{"compound": "hexagonal Sm3Y3MoTe2", "space_group": "P-62m, no. 189", "method": "the Hubbard-I limit (on PBEsol, with multiplets scaled to measurement)", "position of the empty 4f level relative to EF [eV]": 0.45, "Ln valence from DFT+Hubbard-I": 3}
{"compound": "cubic CrNiSb", "space_group": "F-43m, no. 216", "method": "GGA-PBE", "crystallographic density Dx [g/cc]": 7.55, "signed distance to the hull of all other phases (positive above) [meV atom⁻¹]": 164, "atomization energy per atom [eV/atom]": 3.87, "DOS at the Fermi level [per eV per atom]": 0.70}